Computed values

r2SCAN+rVV10 predicts that Hf3SnO8 in Immm has a calculated electronic band gap of 3.33 eV. DFT (PBEsol) predicts that MgZn2S2Se in I-4m2 has an electron effective mass of 0.17 m₀. HSE06 hybrid DFT gives Ta3W in P2/m a calculated electronic band gap of 0.00 eV. r2SCAN meta-GGA predicts that LiPd2Ni9 in P-3m1 has a near-Fermi-level density of states (DOS, window half-width ≈ 0.4 eV) of 0.870 states/eV per atom, a spin polarisation near the Fermi level of -66.94 % and a largest single-site spin moment (m_max) of 0.788 μB. HSE06 hybrid DFT predicts that Tl2SBr5Cl in I4mm (remark: doubtful: the cell and its end members may not have kept one structure) has a mixing enthalpy with respect to Fm-3m Tl2SCl6 and Fm-3m Tl2SBr6 of 1.717 meV atom⁻¹. r2SCAN meta-GGA predicts that In2SnBi2 in C2/m (-0.5% biaxial strain in the (100) plane) (remark: doubtful) has a near-Fermi-level density of states (DOS, window half-width ≈ 0.2 eV) of 0.421 states/eV per atom and a strain energy per atom of 0.301 meV atom⁻¹. When unstrained AuCu (tetra-auricupride, P4/mmm) is measured, the density is 15.03 g/cm³. When unstrained AuCu (P4/mmm) is measured, a = 2.8, c = 3.67 Å (diffraction). r2SCAN meta-GGA predicts that L10 AuCu in P4/mmm (+2% uniaxial strain along [110]) has a unit cell dimension a of 2.903 Å, a cell length c of 3.442 Å, a density ρ of 14.92 g/cm3, a mean distance to the closest neighbouring atom of 2.674 Å, a smallest first-neighbour distance of gold of 2.674 Å and a longest center-to-vertex distance in the Au coordination polyhedron of 2.903 Å. DFT (PBEsol) gives AgPdH3 in P6_3/mmc a formation energy per atom of 0.10 eV/atom.